Calculated properties

| crystal | space group | system | method | remark | mean atomic volume [A^3/atom] | measured |
|---|---|---|---|---|---|---|
| w-BN | P63mc, no. 186 | (11-20) biaxial strain, ε = +0.8% | PBE | - | 6.0 | unstrained BN (F-43m): volume 5.91 Å³/atom (diffraction) |
| orthorhombic ordered Cd0.5Zn0.5S | Ima2, no. 46 | (100) biaxial strain, ε = -4.5% | r2SCAN | - | 21.4 | - |
| monoclinic ordered Sn0.25Si0.75O2 | C2/m, no. 12 | (010) biaxial strain, ε = -1% | rigid-ion Morse (force field) | - | 9.1 | - |
| tetragonal ordered Sr0.5Ca0.5RuO3 | I-42m, no. 121 | (001) biaxial strain, ε = -2.4% | MACE-MPA-0 (machine-learned potential) | - | 11.9 | - |
| orthorhombic Al3B8Mg | Pmmm, no. 47 | - | PBE | - | 8.7 | - |
| tetragonal Al2Ru | I4/mmm, no. 139 | 20 GPa | PBE | - | 12.7 | - |
| cubic I6In2ScTl | Fm-3m, no. 225 | 8 GPa | SevenNet-0 (machine-learned potential) | - | 34.9 | - |
| rhombohedral AlInO3 | R32, no. 155 | - | LDA | - | 10.3 | - |
| PbSi2Ge3 | C222 | +1.5% biaxial strain in the (010) plane | PBE | - | 25.6 | - |
| tetragonal Ag2AlCo | P4/mmm, no. 123 | 4 GPa | PET-OMAD-S (machine-learned potential) | - | 13.8 | - |
| Mg2Zn3O5 | R3m | at 3 GPa | MACE-MPA-0 (machine-learned potential) | - | 12.1 | - |
| tetragonal O6ReW | P4/mmm, no. 123 | 5 GPa | PBE | - | 13.6 | - |
| NiHg4 | Im-3m | - | LDA | - | 21.2 | - |
| rhombohedral CSi | R-3m, no. 166 | - | LDA | - | 10.8 | CSi (R3m): volume 10.35 Å³/atom (diffraction) |
| Hf2MoCN2 | P3m1 | -1.5% biaxial strain in the (0001) plane | PET-OMat-S (machine-learned potential) | - | 11.3 | - |
| Ga2NP | R3m | at 3 GPa | BLYP | - | 16.7 | - |
| hexagonal CuGaS2 | P63/mmc, no. 194 | - | PBE | - | 20.1 | CuGaS2 (I-42d): volume 18.75 Å³/atom (diffraction) |
| δ-H2Ti | Fm-3m, no. 225 | [111] axis strained uniaxially by -1.2% | LDA | - | 6.8 | unstrained H2Ti (Fm-3m): volume 7.25 Å³/atom (diffraction) |
| orthorhombic CO2 | C2221, no. 20 | - | PET-OMAD-S (machine-learned potential) | - | 7.9 | CO2 (Pa-3): volume 14.82 Å³/atom (150 K, diffraction) |
| orthorhombic Al3As4B | Amm2, no. 38 | - | GFN1-xTB (tight binding) | - | 19.5 | - |
| trigonal ordered Cd0.5Zn0.5Se | P3m1, no. 156 | 6 GPa | PBEsol | - | 23.1 | - |
| hexagonal C2SiTa | P63mc, no. 186 | - | SevenNet-0 (machine-learned potential) | doubtful: it relaxed to a cell whose proportions differ from the given one's by over 8% | 12.0 | - |
| orthorhombic NbO8Ta2V | Cmmm, no. 65 | (010) biaxial strain, ε = -1% | PBEsol | - | 11.2 | - |
| monoclinic AsO5P | Cc, no. 9 | - | PBE | - | 15.2 | AsO5P (P212121): volume 11.14 Å³/atom (diffraction) |